Calculations on triclinic C9H4Cl3IO in #2 (at 3 GPa) with N12 yield a calculated lowest direct band-gap energy E_dir of 3.339 eV.
Calculations on cubic Y3Al5O12 in #230 (on the lattice of Y3Fe5O12) with DFT-HSE06 yield a calculated lowest direct band-gap energy E_dir of 6.113 eV. In experiments on unstrained Y3Al5O12 (garnet, Ia-3d), the optical gap is 6.2 eV (approximate, ultraviolet absorption).
Calculations on tetragonal ordered Mg0.2Cd0.8Se in #82 with r2SCAN-L yield a calculated lowest direct band-gap energy E_dir of 1.268 eV.
Calculations on cubic KNbO3 in #221 (+1% uniaxial strain along [001], other dimensions held) with DFT-r2SCAN yield a calculated lowest direct band-gap energy E_dir of 2.591 eV.
Calculations on Cd4S2SeTe in P-4m2 with DFT-HSE06 yield a calculated lowest direct band-gap energy E_dir of 1.381 eV.
Calculations on monoclinic Cs2InSb in #11 (-1% uniaxial strain along [010]) with RS-DDH yield a calculated lowest direct band-gap energy E_dir of 0.974 eV.
Calculations on 21R-SiC in #160 (+2.25% shear strain between [1-100] and [0001]) with DFT-HSE06 yield a calculated lowest direct band-gap energy E_dir of 3.925 eV. In experiments on unstrained SiC (3C, F-43m), the smallest direct gap is 6.0 eV (298 K).
Calculations on B6P5As in Cm (+1.12% shear strain between [001] and [010]) with evGW@r2SCAN yield a calculated lowest direct band-gap energy E_dir of 2.168 eV.
With HSE06+D3, we obtain for monoclinic C2H3AgClN in #11 (at 0.5 GPa) a calculated lowest direct band-gap energy E_dir of 4.528 eV and a hole eff. mass (directional harmonic avg.) of 2.357 m_0.
Calculations on Li4CuBr5 in R3m with HSE12 yield a calculated lowest direct band-gap energy E_dir of 3.847 eV.
With DFT-HSE06, we obtain for CdZn3Se2Te2 in Pmm2 a calculated lowest direct band-gap energy E_dir of 1.766 eV.
Calculations on tetragonal YTaO4 in #115 with WC yield a calculated lowest direct band-gap energy E_dir of 2.792 eV. In experiments on YTaO4 (C2/c), the band gap is 5.0 eV (transmittance).
Calculations on monoclinic Cu2HgSiSeS2Te in #8 (+2% uniaxial strain along [001]) with revM11 yield a calculated lowest direct band-gap energy E_dir of 5.734 eV.
Calculations on orthorhombic Mo2VReTe8 in #44 (+2% biaxial strain in the (010) plane) with DFT-HSE06 yield a calculated lowest direct band-gap energy E_dir of 1.011 eV.
Calculations on triclinic La2AgAuO4 in #2 (+2% uniaxial strain along [010], other dimensions held) with PBEsol+D3(BJ) yield a calculated lowest direct band-gap energy E_dir of 1.873 eV.
With DFT-HSE06, we obtain for Cs2HgSe2 in C2/m (on the lattice of Cs2HgPo2) (remark: doubtful: a control may not isolate what it is meant to, or may not be quite as described) a calculated lowest direct band-gap energy E_dir of 2.760 eV. In experiments on Cs2HgSe2 (Pbam), the optical gap is 3.0 eV (at an unstated temperature, by diffuse reflectance, on a powder).
Calculations on SiO2 in P6222 with DFT (LDA) yield a calculated lowest direct band-gap energy E_dir of 5.644 eV. In the lab, SiO2 (P42/mnm) shows an optical gap of 8.75 eV (single crystal, 290 K, optical absorption threshold).
Calculations on TlSe-type InGaSe2 in I4/mcm (+3.6% biaxial strain in the (001) plane) with HSEsol+SOC (remark: doubtful: the gap is so narrow that the bands may be crossed or inverted) yield a calculated lowest direct band-gap energy E_dir of 0.286 eV.
With GW (G₀W₀@r2SCAN), we obtain for rhombohedral Sr2CuO2I in #166 a calculated lowest direct band-gap energy E_dir of 3.690 eV.
With LC-ωPBE, we obtain for orthorhombic Sc2S3 in #70 (+1.6% uniaxial strain along [001]) a calculated lowest direct band-gap energy E_dir of 6.751 eV. Measurements on unstrained Sc2S3 (Fddd) find a band gap of 2.8 eV.
With M06-2X, we obtain for C11H20N2Se3 in P1 a calculated lowest direct band-gap energy E_dir of 5.273 eV.
Calculations on rhombohedral Rb2KCu3Sb2 in #166 with HSE12 yield a calculated lowest direct band-gap energy E_dir of 2.084 eV and a median photon energy hν for optical transitions of 4.066 eV.
Calculations on orthorhombic CuAsSe in #60 with TM (remark: doubtful: the gap is so narrow that the bands may be crossed or inverted) yield a calculated lowest direct band-gap energy E_dir of 0.022 eV.
Calculations on Mg4CdZnS6 in P2/m (at 4 GPa) with DD-RSH-CAM yield a calculated lowest direct band-gap energy E_dir of 3.360 eV.